{"formula": "AgAl₃As₂Te₂", "sg": "P4̄m2", "xc": "DD-RSH-CAM with spin-orbit coupling", "calculated bandgap [eV]": 1.70}
{"formula": "V₃CSb", "sg": "Cmcm", "xc": "r2SCAN", "density ρ [g/cm^3]": 6.93, "decomposition energy (negative if stable) [meV/atom]": 92, "atomisation energy per atom [eV/atom]": 5.20, "DOS at EF [per eV per atom]": 0.61}
{"formula": "pyrite-type magnesium ditelluride", "sg": "Pa3̄", "xc": "diffusion Monte Carlo on cohesion (with LDA's fixed nodes, against r2SCAN+rVV10)", "cohesive energy correction ΔE_coh from diffusion quantum Monte Carlo [eV/atom]": -0.15}
{"formula": "Fe₅SiB₂", "sg": "I4/mcm", "xc": "r2SCAN", "heat of formation [eV/atom]": -0.27}
{"formula": "Fe₆Ga₂B", "sg": "P6̄2m", "xc": "r2SCAN with spin-orbit coupling in second variation", "r2SCAN orbital moment on the atom with the largest magnetic moment [μB]": 0.057}
{"formula": "La₄AsTe₃", "sg": "Cmmm", "xc": "r2SCAN+rVV10", "magnetic moment per atom [Bohr magnetons per atom]": 0.00}
{"formula": "Zr₂BS", "sg": "P6₃/mmc", "xc": "r2SCAN", "average volume per atom [A^3/atom]": 16.6}
{"formula": "β-SnSe", "sg": "Cmcm", "case": "(010) surface", "xc": "r2SCAN+rVV10", "ionization potential (IP) [eV]": 4.42, "lab value": "SnSe (orthorhombic (GeS-type, Pnma)): ionisation energy 4.92 eV ((100) face, XPS secondary cut-off)"}
{"formula": "Ti₂PbC MAX phase", "xc": "r2SCAN+DMFT at 600 K with a fixed double counting, paramagnetic", "DMFT gap in the paramagnetic phase [eV]": 0.0, "DMFT mass enhancement": 1.14, "DMFT Sommerfeld coefficient per mole of formula units [mJ/(mol K²)]": 5.8, "largest DMFT instantaneous local moment m_inst along the spin quantisation axis [μB]": 1.56, "largest screened local moment along one axis from paramagnetic DMFT [μB]": 0.10}
{"formula": "Mn₅FeIr₆", "sg": "Cmmm", "xc": "r2SCAN", "average volume per atom [A^3/atom]": 13.5}
{"formula": "Ho₂NiSi", "sg": "Amm2", "case": "double counting: fixed, bands: r2scan, kelvin: 600", "xc": "r2SCAN+DMFT at 600 K with a fixed double counting, paramagnetic", "remark": "4f levels left out; 4f moments left out", "DMFT gap in the paramagnetic phase [eV]": 0.0, "DMFT mass enhancement": 1.05, "largest screened local moment along one axis from paramagnetic DMFT [μB]": 0.04, "largest DMFT instantaneous local moment m_inst along the spin quantisation axis [μB]": 0.99}
{"formula": "ilmenite-type cobalt metatitanate", "xc": "r2SCAN", "B0 [GPa]": 197}
{"formula": "ordered CuBSe₁.₅S₀.₅", "sg": "C2", "xc": "r2SCAN", "average volume per atom [A^3/atom]": 16.1}
{"formula": "NiHf2N2", "sg": "I4/mmm", "case": "double counting: fixed, bands: pbesol, kelvin: 600", "xc": "PBEsol+DMFT at 600 K with a fixed double counting, paramagnetic", "DMFT gap in the paramagnetic phase [eV]": 0.0, "DMFT mass enhancement": 1.18, "DMFT Sommerfeld coefficient per mole of formula units [mJ/(mol K²)]": 4.8, "largest screened local moment along one axis from paramagnetic DMFT [μB]": 0.11, "largest DMFT instantaneous local moment m_inst along the spin quantisation axis [μB]": 1.061}
{"formula": "chalcopyrite CdGeAs2", "sg": "I-42d", "xc": "r2SCAN+rVV10", "density ρ [g/cm^3]": 5.58, "decomposition energy (negative if stable) [meV/atom]": -15, "atomisation energy per atom [eV/atom]": 3.01, "lab value": "density 5.6 g/cm³ (crystalline state)"}
{"formula": "α-LiGaO2", "sg": "R-3m", "xc": "r2SCAN", "density ρ [g/cm^3]": 5.13, "decomposition energy (negative if stable) [meV/atom]": 38, "atomisation energy per atom [eV/atom]": 4.70, "lab value": "LiGaO2 (orthorhombic, point group mm2, Pna21): density 4.187 g/cm³ (single crystal)"}
{"formula": "CrTiO₄", "sg": "I4₁md", "xc": "r2SCAN+U", "heat of formation [eV/atom]": -2.64}
{"formula": "LiAlTiO₄", "sg": "P4₃22", "xc": "r2SCAN", "B0 [GPa]": 154}
{"formula": "MgZnSi", "sg": "P6₃/mmc", "xc": "r2SCAN", "heat of formation [eV/atom]": -0.01}
{"formula": "Ni₇Pd", "sg": "Fm3̄m", "xc": "r2SCAN", "max. atomic moment [μB]": 0.88, "magnetization [T]": 0.73, "unsigned degree of spin polarisation at EF [%]": 77, "energy of the lowest non-ferromagnetic order relative to the ferromagnetic state [meV per magnetic atom]": 66}
{"formula": "Mn₃GeO₆", "sg": "R3", "xc": "r2SCAN", "average volume per atom [A^3/atom]": 10.2}
{"formula": "palmierite-type potassium strontium sulfate", "xc": "diffusion Monte Carlo on cohesion (with LDA's fixed nodes, against r2SCAN)", "cohesive energy correction ΔE_coh from diffusion quantum Monte Carlo [eV/atom]": -0.07}
{"formula": "YTaSi", "sg": "P4/nmm", "xc": "r2SCAN", "max. atomic moment [μB]": 0.22, "magnetization [T]": 0.12, "unsigned degree of spin polarisation at EF [%]": 23, "energy of the lowest non-ferromagnetic order relative to the ferromagnetic state [meV per magnetic atom]": 10}
{"formula": "Cu₂InBS₄", "sg": "I4̄2m", "xc": "AFQMC on cohesion (with the RPA's size correction)", "cohesive energy from auxiliary-field quantum Monte Carlo [eV/atom]": 4.06, "ratio of the correlation contribution to the total cohesive energy [%]": 45}
{"formula": "orthorhombic sodium perchlorate", "sg": "Cmcm", "xc": "HSE06", "calculated bandgap [eV]": 7.89}
{"formula": "InAsSe", "sg": "Pnma", "xc": "HSE06", "calculated bandgap [eV]": 1.25}
{"formula": "Fe₆CoGe", "sg": "R3̄m", "case": "transition: Curie", "xc": "r2SCAN linear response, Monte Carlo", "TC from linear-response Jij [K]": 1712}
{"formula": "V₃AsN", "sg": "Cmcm", "xc": "PBEsol", "shear modulus [GPa]": 81, "Young's modulus (Y) [GPa]": 217}
{"formula": "CaFe₄B₄", "sg": "P4₂/n", "xc": "r2SCAN+DMFT at 600 K with a fixed double counting", "magnetic-ion contribution to the states at the poorer edge of the DMFT gap (0 if there is no gap or a wide band sets it) [%]": 0.00}
{"formula": "Chevrel-phase SrMo₆Se₈", "xc": "r2SCAN", "density ρ [g/cm^3]": 6.58, "decomposition energy (negative if stable) [meV/atom]": -11, "atomisation energy per atom [eV/atom]": 4.57, "DOS at EF [per eV per atom]": 0.57}
{"formula": "zinc-blende silver(I) iodide", "xc": "r2SCAN", "magnetic moment per atom [Bohr magnetons per atom]": 0.00}
{"formula": "orthorhombic SrNbO₃", "case": "(001)-oriented surface", "xc": "r2SCAN", "surface energy per unit area [J m-2]": 1.44}